We ran r²SCAN+rVV10 on MoW2Te2Se4 (P3m1) and found that its Mo–Se nearest-neighbor distance is 2.54 Å, its W–Se nearest-neighbor distance is 2.55 Å and its W–Te nearest-neighbor distance is 2.70 Å.
When TiCrIn2F8 (P-1) is calculated with r²SCAN+U+rVV10 shifted to the HSE06 gap, the refractive index at 589 nm nearly normal to the ac plane is 1.93, the principal refractive index at 589 nm (16° from a) is 2.04 and the 589 nm refractive index for polarization 13° off the c-axis is 2.23.
When In3AgMg12 (P4/mmm) is calculated with r²SCAN, the mean Mg Bader volume is 10.9 Å^3, the mean Ag Bader volume is 49.7 Å^3 and the mean In Bader volume is 55.2 Å^3.
When ordered Cd0.75Zn0.25O (Cmmm) is calculated with r²SCAN, the volume is 12 Å³/atom.
We ran r²SCAN+U on Mn2NiO6 (P-31m) and found that its reflectivity at 450 nm is 25 %, its reflectivity at 550 nm is 22 %, its reflectivity at 633 nm is 17 % and its reflectivity at 650 nm is 19 %.
We ran r²SCAN on PtRu2Ti3 (P4/mmm) and found that its plasma frequency ωp is 4.02 eV, its Fermi velocity vF (rms) is 3.41 ×10⁵ m/s, its ρ·λ is 11.5 ×10⁻¹⁶ Ω m², its smallest principal plasma frequency is 2.81 eV, its ħω_p (max) is 4.51 eV and its product of bulk resistivity and mean free path (ρ0λ) along the optimal axis is 9.04 ×10⁻¹⁶ Ω m².
When CH5N7O3 (C2/c) is calculated with r²SCAN+rVV10 shifted to the HSE06 gap, the principal refractive index at 589 nm (10° from a) is 1.58, the real part of the refractive index for E ∥ b at 589 nm is 1.69 and the refractive index at 589 nm nearly normal to the ab plane is 1.81.
We ran r²SCAN+rVV10 shifted to the HSE06 gap on Rb5AuO2Te (P4/mmm) and found that its theoretical absorption threshold measured from the band-gap energy is 0.53 eV, its photon energy at which the direct absorption coefficient reaches 10 μm⁻¹ is 3.88 eV, its α_direct at λ = 589 nm is 0.00 per μm and its ideal solar cell efficiency η (thickness L = 0.5 μm, direct absorption) is 4.5 %.
When Hf4NSe5 (C2/m) is calculated with r²SCAN, the electric field gradient Vzz at N is -1.81 ×10²¹ V/m², the EFG asymmetry (N) is 0.37, the modulus of the nitrogen nuclear quadrupole coupling e²Qq/h is 0.894 MHz and the max. NQR freq. (N) is 0.752 MHz.
We ran r²SCAN on W2VTa3 (P4/mmm) and found that its Ta-5d N(EF) per eV per Ta atom is 0.71, its V-3d N(EF) per eV per V atom is 1.28 and its W-5d N(EF) per eV per W atom is 0.68.
We ran r²SCAN on PdBa3NaO6 (R-3c) and found that its G is 43.2 GPa, its Young's modulus is 112 GPa, its Poisson ratio is 0.29, its volumetric mass density is 6.04 g/cc, its bulk modulus is 90.4 GPa and its AU is 0.04.
We ran r²SCAN+rVV10 on HgCuTeCl (Pbam) and found that its 5p orbital population per Te atom (occupied states) is 4.6, its barycentre of the filled part of the Te 5p band referenced to the valence band edge Ev is -3.40 eV, its 3p orbital population per Cl atom (occupied states) is 5.7 and its barycentre of the filled part of the Cl 3p band referenced to the valence band edge Ev is -3.63 eV.
We ran r²SCAN+U on NpIn2PbCl8 (P2/m) and found that its average Bader charge of Pb is 1.37 e, its average Bader charge of In is 0.83 e, its average Bader charge of Np is 2.34 e and its average Bader charge of Cl is -0.67 e.
In the lab, Y2O2S (P-3m1) shows a band gap of 4.8 eV. When Y2O2S (P63/mmc) is calculated with HSE, the theoretical energy gap is 4.0 eV.
We ran r²SCAN+rVV10 on Ta4Cr2PdSe12 (C2/m) and found that its 4d orbital population per Pd atom (occupied states) is 9.0, its centre of gravity of the occupied Pd 4d states with respect to the Fermi energy is -3.20 eV, its 3d orbital population per Cr atom (occupied states) is 4.9, its centre of gravity of the occupied Cr 3d states with respect to the Fermi energy is -2.24 eV, its 5d orbital population per Ta atom (occupied states) is 3.8 and its 4p orbital population per Se atom (occupied states) is 4.4.
We ran r²SCAN+rVV10 on ZrS2 (R-3m) and found that its 4d orbital population per Zr atom (occupied states) is 2.6, its 3p orbital population per S atom (occupied states) is 4.6 and its barycentre of the filled part of the S 3p band referenced to the valence band edge Ev is -2.29 eV.